DFT results

When SiSn (space group P-6m2) is calculated with DFT (PBEsol) (remark: without LO-TO splitting), the highest-frequency Γ mode without LO–TO splitting is 437 cm⁻¹.
When Al5N2As3 (space group R3m) (under 3 GPa) is calculated with DFT (PBEsol) (remark: without LO-TO splitting), the highest-frequency Γ mode without LO–TO splitting is 702 cm⁻¹.
We ran optB88-vdW on 3R-ScCuO2 ((11-20) in-plane biaxial strain of +1.5%, no out-of-plane cell relaxation) (remark: without LO-TO splitting) and found that its highest-frequency Γ mode without LO–TO splitting is 645 cm⁻¹.
When ScLiZnAl (space group F-43m) is calculated with PET-OMAD-S (machine-learned potential) (remark: without LO-TO splitting), the highest-frequency Γ mode without LO–TO splitting is 399 cm⁻¹.
We ran r2SCAN meta-GGA on TaRu5Si4 (space group P4/mmm) (remark: without LO-TO splitting) and found that its highest-frequency Γ mode without LO–TO splitting is 457 cm⁻¹.
When Cu2Al3 (space group P-3m1) (+1.2% shear, axes [11-20] and [0001]) is calculated with r2SCAN meta-GGA (remark: without LO-TO splitting), the highest-frequency Γ mode without LO–TO splitting is 360 cm⁻¹.
We ran rev-vdW-DF2 on InAl3As4 (space group P3m1) (remark: without LO-TO splitting) and found that its highest-frequency Γ mode without LO–TO splitting is 365 cm⁻¹.
We ran DFT (PBEsol) on BaLaAuS2Se (space group Cmcm) (remark: without LO-TO splitting) and found that its highest-frequency Γ mode without LO–TO splitting is 259 cm⁻¹.
We ran r2SCAN meta-GGA on CdZn3Se2Te2 (space group R3m) (under uniaxial strain of +1.5% in the [11-20] direction) (remark: without LO-TO splitting) and found that its highest-frequency Γ mode without LO–TO splitting is 222 cm⁻¹.
We ran HISS on TiNbFe (space group Imma) (remark: without LO-TO splitting) and found that its highest-frequency Γ mode without LO–TO splitting is 367 cm⁻¹.
When indium(I) selenide (space group P-3m1) is calculated with MACE-MPA-0 (machine-learned potential) (remark: without LO-TO splitting), the highest-frequency Γ mode without LO–TO splitting is 100 cm⁻¹.
When blue gold (AuIn2) is calculated with DFT (PBEsol) (remark: without LO-TO splitting), the highest-frequency Γ mode without LO–TO splitting is 120 cm⁻¹.
We ran rVV10 on NbCdCl4 (space group C2/m) (remark: without LO-TO splitting) and found that its highest-frequency Γ mode without LO–TO splitting is 329 cm⁻¹.
We ran r2SCAN meta-GGA on CdTlAs3O6 (space group R3) (remark: without LO-TO splitting) and found that its highest-frequency Γ mode without LO–TO splitting is 813 cm⁻¹.
We ran r2SCAN+D3(BJ) on tetraarsenic pentasulfide (space group P21) (remark: without LO-TO splitting) and found that its highest-frequency Γ mode without LO–TO splitting is 391 cm⁻¹.
When MgSn2S2Se (space group Immm) (in the MgPb2S2Se lattice) is calculated with DFT (PBEsol) (remark: without LO-TO splitting), the highest-frequency Γ mode without LO–TO splitting is 195 cm⁻¹.
When HgNi (space group Pm-3m) (biaxially strained by -1.5% in the (001) plane) is calculated with r2SCAN meta-GGA (remark: without LO-TO splitting), the highest-frequency Γ mode without LO–TO splitting is 183 cm⁻¹.
In experiments on unstrained BN (rhombohedral, ABC stacking, R3m), the highest zone-centre phonon is 1366 cm⁻¹ (powder, Raman spectroscopy). When r-boron nitride (under uniaxial strain of +3% in the [11-20] direction) is calculated with rev-vdW-DF2 (remark: without LO-TO splitting), the highest-frequency Γ mode without LO–TO splitting is 1304 cm⁻¹.
When IrAg2CuAl4 (space group P3m1) (under uniaxial strain of -0.8% in the [11-20] direction) is calculated with r2SCAN meta-GGA (remark: without LO-TO splitting), the highest-frequency Γ mode without LO–TO splitting is 385 cm⁻¹.
We ran DFT (PBEsol) on ZnAlGaSe3Te (space group P1) (remark: without LO-TO splitting) and found that its highest-frequency Γ mode without LO–TO splitting is 354 cm⁻¹.
When SiP (Cmc21) at ambient pressure is measured, the highest zone-centre phonon is 554 cm⁻¹ (polarised Raman). When SiP (space group R-3m) (at 3 GPa) is calculated with SevenNet-l3i5+D3(BJ) (machine-learned potential) (remark: without LO-TO splitting), the highest-frequency Γ mode without LO–TO splitting is 520 cm⁻¹.
When ZrHf2B6 (space group P6/mmm) is calculated with PET-OMat-S (machine-learned potential) (remark: without LO-TO splitting), the highest-frequency Γ mode without LO–TO splitting is 775 cm⁻¹.
When LiAgSc2S4 (space group I-4) is calculated with r2SCAN+D3(BJ)-ATM (remark: without LO-TO splitting), the highest-frequency Γ mode without LO–TO splitting is 360 cm⁻¹.
When Hf3Pd2Zn (space group P4mm) is calculated with DFT (PBEsol) (remark: without LO-TO splitting), the highest-frequency Γ mode without LO–TO splitting is 188 cm⁻¹.
We ran HISS on MgRuGa (space group Pmmm) (biaxially strained by +2.4% in the (100) plane) (remark: without LO-TO splitting) and found that its highest-frequency Γ mode without LO–TO splitting is 287 cm⁻¹.
When CaInF6 (space group Fm-3m) is calculated with DFT-LDA (remark: without LO-TO splitting), the highest-frequency Γ mode without LO–TO splitting is 553 cm⁻¹.
When TiTaWMo (space group Pmmm) is calculated with r2SCAN meta-GGA (remark: without LO-TO splitting), the highest-frequency Γ mode without LO–TO splitting is 271 cm⁻¹.
When BaSn2S3 (space group C2/c) is calculated with r2SCAN meta-GGA (remark: without LO-TO splitting), the highest-frequency Γ mode without LO–TO splitting is 309 cm⁻¹.
Measurements on unstrained ZrGeO4 (I41/a) find a highest zone-centre phonon of 802 cm⁻¹ (powder, Raman spectroscopy). When zirconium germanate (space group I41/amd) (biaxially strained by -1% in the (001) plane) is calculated with r2SCAN meta-GGA (remark: without LO-TO splitting), the highest-frequency Γ mode without LO–TO splitting is 925 cm⁻¹.
We ran PET-OMat-S (machine-learned potential) on Hg5Se4Te (space group R3m) (remark: without LO-TO splitting) and found that its highest-frequency Γ mode without LO–TO splitting is 160 cm⁻¹.
When K2LaBiTe4 (space group P2/m) is calculated with PET-MAD-S 1.6 (machine-learned potential) (remark: without LO-TO splitting), the highest-frequency Γ mode without LO–TO splitting is 137 cm⁻¹.
We ran AM05 on Cs2PdF3Cl (space group Amm2) (remark: without LO-TO splitting) and found that its highest-frequency Γ mode without LO–TO splitting is 506 cm⁻¹.